Computed values

Fr3Bi in I4/mmm; hybrid DFT (HSE06); lattice constant a 9.624 Å; density 6.542 g/cm³; mean distance to the nearest neighbour 4.167 Å; mean distance from Bi to its 8 nearest neighbours 4.167 Å
SrCuSeF in P4/nmm; hybrid DFT (HSE06); volume 18.5 Å³/atom; vs experiment: volume 18.25 Å³/atom (diffraction)
YHfP2 in R-3m; DFT (PBEsol); density of states within about 0.2 eV of the Fermi level 0.349 states/eV per atom; mean Fermi velocity 6.897 10⁵ m/s; shear modulus (Hill average) 76.38 GPa; Young's modulus (Hill average) 189.3 GPa; elastic constant C11 217.1 GPa; elastic constant C12 58.66 GPa
ScNi9In2 in C2/m, point defect Pb_In, 1 in 6; DFT (r2SCAN); lattice constant a 8.336 Å; lattice constant b 4.814 Å; lattice constant c 8.309 Å; mean distance from the doped site to its 16 nearest neighbours 2.932 Å; change in volume per atom 0.861 %
Sr2CdTeO6(010) surface in C2/m, 5.7 Å film; mBEEF; computed smallest direct gap 1.588 eV; vs experiment: bulk Sr2CdTeO6 (P21/c): band gap 3.8 eV (powder, diffuse reflectance)
CoMnS3(010) surface in P21/m, 6.5 Å film; DFT (r2SCAN); net moment 1.00 μB/atom
Ta7Se12 in C2/m, point defect Br_Se (site 2 of 4), 1 in 24; optB88-vdW (remark: doubtful: it includes the strain energy of another functional's geometry); substitution energy 0.55 eV
Ti2NiZn5(100) surface in I4/mmm, 9.6 Å film; DFT (r2SCAN) (remark: doubtful); surface energy 1.47 J/m2